First-principles data

LuTaO4 (Cmc21) by MACE-MPA-0 (machine-learned potential) => minimum optical phonon frequency ω_min at the Γ point (imaginary modes negative) 71.91 cm^-1
ordered Ga₀.₂Al₀.₈N (I4̄, no. 82), uniaxially strained by +3% along [110], zero transverse strain by GW (G₀W₀@r2SCAN) => computed bandgap 4.63 eV
Mg₆STe₅ (P3m1, no. 156) by PET-MAD-S 1.6 (machine-learned potential) => G_VRH 10.86 GPa, modulus of elasticity (Hill average) 29.67 GPa, single-crystal elastic constant C11 53.09 GPa, single-crystal elastic constant C12 30.33 GPa, single-crystal elastic constant C13 25.93 GPa, single-crystal elastic constant C33 63.11 GPa
AlAuB4 (P6/mmm), at 6 GPa by HSE12s => density of electronic states g(E) within roughly 0.2 eV on either side of the Fermi level 0.095 states/eV per atom
LaBi2O4Cl (P4/mmm), on the lattice of TmBi2O4Cl by HSE => computed bandgap 2.32 eV [experiment: unstrained LaBi2O4Cl (P21/c): band gap 2.79 eV (powder, optical absorption edge)]
CuAg (Pmma, no. 51) by AM05 (remark: doubtful) => average electron speed at the Fermi level 9.319 10⁵ m/s
Sc₂In₃B₂N₇ (I4mm, no. 107) by PET-OMat-S (machine-learned potential) => ΔE_f -0.02 eV/atom
Ti₅Ta (P6̄2m, no. 189), -1.2% [0001] uniaxial strain by HSE12s => V/N 17.3 Å³ per atom
Bi₈Te₃ (R3̄m, no. 166), -3% [0001] uniaxial strain by r2SCAN+D3(BJ) => strain energy per atom 2.727 meV/atom, uniaxial stress σ (positive in tension) -0.856 GPa
Cu2InGaO4 (P-6m2) by AM05 => ΔE_f -1.22 eV/atom
MoNb₂Se₃Te₃ (P3m1, no. 156) by rev-vdW-DF2 => V/N 23.7 Å³ per atom
Mn₄Co₃Pt (P4/mmm, no. 123) by r²SCAN => ΔE_f -0.29 eV/atom